MACE-MPA-0 (machine-learned potential) predicts that cubic silver metaniobate has a volume of 13.1 Å³/atom. Measurements on AgNbO3 (Pbcm) find a volume of 12.15 Å³/atom (292 K, diffraction).
DFT (PBEsol) gives 2H-gallium(III) antimonide a volume of 28.5 Å³/atom.
PBE+D3(BJ) predicts that In$_{2}$AlAs$_{2}$Sb (P3m1) has a volume of 28.7 Å³/atom.
SevenNet-0 (machine-learned potential) gives CaLaTi$_{2}$O$_{6}$ (Fm-3m) (at 6 GPa) a volume of 11.7 Å³/atom.